First-principles data

r²SCAN+rVV10 gives As2BaZn2 (P-3m1, No. 164) a calculated band gap of 0.57 eV. Experiment gives As2BaZn2 (tetragonal ThCr2Si2-type (beta), I4/mmm) a band gap of 0.23 eV (ceramic, four-probe dc conductivity).
r²SCAN+rVV10 predicts that Al3CsSb2Te2 (I-4m2, No. 119) has a calculated band gap of 1.45 eV.
DFT (r2SCAN) gives BrClLi4O (P4/nmm, No. 129) a calculated band gap of 5.60 eV.
hybrid DFT (HSE06) gives Al2LuO6Y (Ibca, No. 73) a calculated band gap of 6.19 eV.